Simulation summary

Task: estimate the GW (G0W0@PBE) result for Cu2GaAlO4 (C2/m).
Answer: calculated band-gap energy 2.6 eV
When CuAl0.5Ga0.5O2 (alloy, R-3m) is measured, the band gap is 2.84 eV (optical absorption).

Q: What does r²SCAN give for Sn3N4 (P31c) (-1.2% uniaxial strain along [1-100])?
A: The calculated band-gap energy is 0.7 eV.
Experiment gives unstrained Sn3N4 (γ, spinel, Fd-3m) a band gap of 1.55 eV.

Task: estimate the r²SCANh result for CaTiO3 (Cmcm).
Answer: calculated band-gap energy 3.4 eV
Measurements on CaTiO3 (Pnma) find a band gap of 3.5 eV (approximate value).

Task: estimate the LDA result for HfTiSe2Te2 (P3m1) (under biaxial strain of -1% in the (0001) plane).
Answer: calculated band-gap energy 0.0 eV

Task: estimate the WC result for a sheet of BiSbS3.
Answer: calculated band-gap energy 0.8 eV

Q: What does LDA give for YScGa2O6 (P-3m1) ((10-10)-plane biaxial strain: +3%, cell clamped out of plane)?
A: The calculated band-gap energy is 2.1 eV.

Task: estimate the HSEsol result for a two-dimensional (2D) nanosheet of GeWTe3 (constrained to the GeCrTe3 lattice) (remark: doubtful: the step to a band edge, which was taken from another method's bands, may not hold here).
Answer: calculated band-gap energy 0.3 eV

Q: What does PBE give for spinel Co3O4?
A: The calculated band-gap energy is 0.3 eV.

Q: What does B3LYP give for ScAlN2 (C2/m) (under biaxial strain of +1.6% in the (010) plane)?
A: The calculated band-gap energy is 2.4 eV.

Task: estimate the HSEsol result for RbNbSe3 (Amm2).
Answer: calculated band-gap energy 0.2 eV

Q: What does HSE06 give for Pd2CoNiO4 (C2/m)?
A: The calculated band-gap energy is 0.0 eV.

Task: estimate the LAK result for NbMoPt2 (Pm) (-2% biaxial strain in the (001) plane).
Answer: calculated band-gap energy 0.0 eV